Simulation summary

Compound & Space group & System & experimental value & Functional & Result \\
\hline
Ag15Cd8CuGe8Se32 & P-4 & - & - & HSEsol & volume 25.4 A^3/atom \\
GdO6V3 & C2/m & He_i center & - & r²SCAN & binding energy of a single interstitial He atom -0.47 eV; V(host + one He atom) − V(host) 2.2 Å3; change in total magnetization of the cell upon insertion of one He atom 0.00 Bohr magnetons \\
Ba6CoPd24Y6Zn8 & Pm-3m & - & - & r²SCAN & mass density 8.29 g/cm^3; E_compound − E_competing phases 58 meV atom⁻¹; cohesive energy per atom 4.05 eV per atom; DOS at the Fermi level 0.29 per eV per atom \\
BiAsO4 & I41/amd & - & BiAsO4 (P21/c): volume = 13.35 Å³/atom (diffraction) & r²SCAN & volume 14.2 A^3/atom \\
GeNa2O24P6Sb2Sr & C2/c & - & - & HSE06 & calculated direct gap Eg^dir 5.30 eV \\
Al3VZr2 & P6_3/mmc & - & - & r²SCAN & shear modulus 91 GPa; tensile modulus 217 GPa \\
Zr3Fe5Co3Al & R3m & - & - & r²SCAN & net spin moment 1.09 μB per atom \\
F4O2SiSn & Cmme & - & - & r2SCAN+rVV10 & net spin moment 0.00 μB per atom \\
Al3Cu5Ga2O10 & C2/m & - & - & HSE06 & calculated energy gap 3.08 eV \\
LiVO3·H2O & P1 & - & - & r2SCAN+rVV10 & ΔHf -1.98 eV per atom \\
N4RaSi2Sr (100) & P2_1/c & - & - & band alignment in G0W0 (on r2SCAN's bands) & G0W0 ionization potential of the most stable surface 2.09 eV; electron affinity χ at the G_0W_0 level -2.11 eV \\
Al2BaHfO6 & P-1 & - & - & r²SCAN & bulk modulus B0 99 GPa \\